First-principles data

DFT (PBEsol) predicts that trigonal Cu2HfAs2 (copper hafnium arsenide) (space group P-3m1, no. 164) has a density of states within about 0.2 eV of the Fermi level of 0.150 states/eV per atom, a shear modulus (Hill average) of 43.63 GPa, a Young's modulus (Hill average) of 117.5 GPa, an elastic constant C11 of 206.6 GPa, an elastic constant C12 of 88.54 GPa and an elastic constant C13 of 92.07 GPa. r2SCAN meta-GGA gives powellite (calcium molybdenum oxide) (+2% biaxial strain parallel to (001)) a static dielectric constant of 11.5. When unstrained CaMoO4 (I41/a) is measured, the static permittivity is 9.5 (ceramic, microwave, sintered with Y2O3-Li2O aid at 775 C). r2SCAN+D3(BJ) predicts that rhombohedral LuHI (space group R-3m, no. 166) has a volume of 21.6 Å³ per atom. r2SCAN meta-GGA predicts that tetragonal Be2Mg2OTe3 (space group P-4m2, no. 115) has a lowest optical phonon at the zone centre (negative if imaginary) of -542.1 cm⁻¹. DFT (PBEsol) predicts that monoclinic Y2NBr3 (space group C2/m, no. 12) has an electron effective mass of 1.40 electron masses. DFT (PBEsol) gives tetragonal B2PAs (space group P-4m2, no. 115) (remark: without LO-TO splitting) a highest zone-center phonon of 756 cm⁻¹. rVV10 gives 1T-TaS2 (space group P-3m1) (+2.4% uniaxial strain along [11-20]) a volume of 20.2 Å³ per atom. In experiments on unstrained TaS2 (Fmm2), the volume is 35.06 Å³/atom (diffraction). r2SCAN meta-GGA predicts that tetragonal Mg-Ag-Au compound Mg2AgAu4 (space group I4/mmm, no. 139) has a density of states within about 0.2 eV of the Fermi level of 0.320 states/eV per atom. HSE06 hybrid DFT gives L12 PtPd3 (space group Pm-3m, no. 221) (-3% biaxial strain parallel to (001)) (remark: without LO-TO splitting) a highest zone-center phonon of 234 cm⁻¹. rVV10 gives AuGeSeS2 (space group C2/m) a formation energy of -0.18 eV per atom. DFT (PBEsol) predicts that Ba4Pb3O10 (space group I4/mmm) (remark: without LO-TO splitting) has a highest zone-center phonon of 608 cm⁻¹. MACE-MPA-0 (machine-learned potential) predicts that triclinic Zr3Cu2AuGa3Sn3 (space group P-1, no. 2) has a formation energy of -0.37 eV per atom. DFT (PBEsol) gives triclinic TiAgBr6 (titanium silver bromide) (space group P-1, no. 2) a bulk modulus of 12 GPa. DFT (PBEsol) predicts that orthorhombic Zr2Ti3VO2 (zirconium titanium vanadium oxide) (space group Imm2, no. 44) (uniaxially strained by -1.2% along [010]) has a lowest optical phonon at the zone centre (negative if imaginary) of 142.5 cm⁻¹. DFT (PBEsol) predicts that Sr2ZnO3 (space group Immm) has a lowest optical phonon at the zone centre (negative if imaginary) of -197.0 cm⁻¹, a mean electronic relative permittivity of 4.530 and a long-wavelength refractive index (mean over directions) of 2.128. r2SCAN meta-GGA gives monoclinic sodium hafnate (space group C2/c, no. 15) (remark: doubtful: two programs disagree under PBEsol) a formation energy of -2.75 eV per atom. r2SCAN meta-GGA gives hexagonal BaPtTe (barium platinum telluride) (space group P63/mmc, no. 194) a theoretical band gap of 0.00 eV. optB88-vdW predicts that In3Al2AsSb4 (space group R3m) has a formation energy of -0.20 eV per atom. r2SCAN meta-GGA predicts that rhombohedral nickel cyanamide (space group R-3m, no. 166) (biaxially strained by -4.5% in the (0001) plane, cell otherwise fixed) (remark: doubtful: two programs disagree under PBEsol) has a theoretical band gap of 1.23 eV. DFT-LDA gives 2H-tungsten(IV) selenide (P = 1.5 GPa) a volume of 18.9 Å³ per atom. Measurements on WSe2 (P63/mmc) at ambient pressure find a volume of 20.26 Å³/atom (diffraction). BEEF-vdW predicts that orthorhombic Al3BP3Sb (space group Pmm2, no. 25) has a formation energy of -0.22 eV per atom. HSE06 hybrid DFT predicts that tetragonal Ca-Zn compound Ca4Zn (space group I4/mmm, no. 139) has a theoretical band gap of 0.00 eV. r2SCAN+SOC gives MgZnSn2As4 (space group I-4) an electron effective mass of 0.05 electron masses. DFT (PBEsol) gives trigonal BaTiNb2O8 (barium titanium niobium oxide) (space group P-3m1, no. 164) (remark: without LO-TO splitting) a highest zone-center phonon of 946 cm⁻¹.